First-principles data

cubic tantalum carbide, +1.2% uniaxial strain along [001] by r²SCAN => V/N 11 Å³ per atom; vs measured: unstrained TaC (Fm-3m): volume 11.04 Å³/atom (diffraction)
ZnTe (F-43m), -1.5% biaxial strain in the (110) plane by rSCAN => electron effective mass m* 0.12 m0; vs measured: unstrained ZnTe (F-43m): electron mass 0.116 m_e (magneto-optical)
Al₃Cu (No. 123) by GGA-PBEsol => unit-cell edge length a 2.777 Å, lattice parameter c 7.611 Å, volumetric mass density 4.089 g/cm^3, nearest-neighbor distance averaged over all atoms 2.637 Å
HfZrC2 (P4/mmm) by PET-OMAD-S (machine-learned potential) => G_Hill 147.3 GPa, Young's modulus (Voigt–Reuss–Hill average) 362.6 GPa, maximum zone-centre vibrational frequency of the computational cell 547.7 cm⁻¹, formation energy referenced to the Fm-3m phases of ZrC and HfC 4.367 meV atom⁻¹, Poisson's ratio (Voigt–Reuss–Hill average) 0.231, polycrystalline longitudinal sound velocity 6.565 km/s
hexagonal nickel antimonide by r²SCAN (remark: without LO-TO splitting) => highest Γ-point phonon frequency 259 cm⁻¹
Ti₂CuRu (No. 123), on the lattice of RuCuAl2 by WC => N(E) within ~0.2 eV of E_F 0.881 states/eV per atom, mean Fermi speed 2.803 10⁵ m/s
NbTa3 (P4/mmm), on the lattice of NbMo3 by WC => N(E) within ~0.2 eV of E_F 1.245 states/eV per atom, mean Fermi speed 5.757 10⁵ m/s
HfSiC2 (P-4m2), +1.5% biaxial strain in the (001) plane by PW91 => V/N 13 Å³ per atom
AlBNAs (R3m) by PET-OMAD-S (machine-learned potential) (remark: without LO-TO splitting) => highest Γ-point phonon frequency 846 cm⁻¹
hcp magnesium (No. 194) by r2SCAN+D4 => N(E) within ~0.4 eV of E_F 0.366 states/eV per atom
In2AlP2Sb (I-4m2) by GGA-PBEsol => electron effective mass m* 0.06 m0
InAl₃P₄ (No. 215) by GFN1-xTB (tight binding) => V/N 23 Å³ per atom
NaTl-type lithium aluminide by GGA-PBEsol => unit-cell edge length a 6.320 Å, volumetric mass density 1.785 g/cm^3, nearest-neighbor distance averaged over all atoms 2.737 Å, mean nearest-neighbour (NN) distance of aluminum for a coordination number of 8 2.737 Å; vs measured: a = 6.37 Å (δ, cubic), density 1.725 g/cm³ (δ, cubic)
CaPtO₂ (No. 166) by GGA-PBEsol => volumetric mass density 7.581 g/cm^3, nearest-neighbor distance averaged over all atoms 1.990 Å, unit-cell edge length a 3.280 Å, lattice parameter c 18.84 Å, average nearest-neighbor distance at the 6-coordinate Ca site 2.265 Å
LaPt2B2C (I4/mmm) by WC (remark: doubtful: it includes the strain energy of another functional's geometry) => heat of formation -0.7 eV/atom
Al₃P₂As (No. 44) by HSE06@PBE => calculated lowest direct bandgap 2.278 eV
CaAuSb (F-43m) by PET-OMAD-S (machine-learned potential) => G_Hill 31.67 GPa, Young's modulus (Voigt–Reuss–Hill average) 81.14 GPa, elastic stiffness c11 97.40 GPa, elastic stiffness c12 43.86 GPa, elastic stiffness c44 35.44 GPa, Poisson's ratio (Voigt–Reuss–Hill average) 0.281
HfNiGe (F-43m), -3.6% biaxial strain in the (001) plane by GGA-PBE => electron effective mass m* 0.69 m0
VTaC2 (P-6m2) by GGA-PBEsol => unit-cell edge length a 3.579 Å, lattice parameter c 4.231 Å, volumetric mass density 9.055 g/cm^3, nearest-neighbor distance averaged over all atoms 2.066 Å
GaTi₂C MAX phase (No. 194) by r²SCAN => electrical resistivity at 300 K 14 μΩ·cm
MoSiC₂ (No. 186), on the lattice of ZrSiC2 by r²SCAN => nearest-neighbor distance averaged over all atoms 2.025 Å, average nearest-neighbor distance at the 4-coordinate Mo site 2.110 Å
AlB2 (P6/mmm) by r²SCAN => ρλ along the c-axis 6.742 10⁻¹⁶ Ω m²
potassium chloride by GGA-PBE => electron effective mass m* 0.46 m0; vs measured: electron mass 0.922 m_e (polaron mass, cyclotron resonance)
cadmium chloride (No. 58), on the lattice of CaCl2 by GGA-PBEsol (remark: doubtful: a control may not isolate what it is meant to, or may not be quite as described) => incompressibility 17 GPa
A15 trivanadium silicide (No. 223) by SevenNet-0 (machine-learned potential) => heat of formation -0.5 eV/atom; vs measured: formation enthalpy -36.9 kcal/mol, or -0.4 eV/atom (298 K)
InTe (Fm-3m), at 8 GPa by GGA-PBEsol => unit-cell edge length a 5.916 Å, volumetric mass density 7.778 g/cm^3, nearest-neighbor distance averaged over all atoms 2.958 Å, shortest In nearest-neighbour distance 2.958 Å, largest In–ligand distance in the first coordination shell 2.958 Å, volumetric change -11.32 %; vs measured: InTe (I4/mcm) at ambient pressure: density 6.29 g/cm³ (298 K); InTe (NaCl type, Fm-3m): a = 6.16 Å (made at high pressure and temperature)
TaMo (Pm-3m), on the lattice of WMo by AM05 => N(E) within ~0.2 eV of E_F 0.525 states/eV per atom, mean Fermi speed 8.867 10⁵ m/s
indium phosphide, -1% biaxial strain in the (001) plane by DFT-LDA => calculated band gap E_g 0.6 eV; vs measured: unstrained InP (F-43m): band gap 1.3 eV (300 K)
Rb₄Cl₃F (No. 221) by GGA-PBE => V/N 35 Å³ per atom
In₂PAs (No. 166) by vdW-DF => heat of formation 0.0 eV/atom
AlTa (No. 221) by GGA-PBEsol => N(E) within ~0.2 eV of E_F 0.963 states/eV per atom, free-carrier plasma energy averaged over all directions 6.242 eV, orientationally averaged ρλ figure of merit 6.875 10⁻¹⁶ Ω m²
B1 lead telluride by MACE-MPA-0 (machine-learned potential) => V/N 35 Å³ per atom; vs measured: volume 33.90 Å³/atom (diffraction)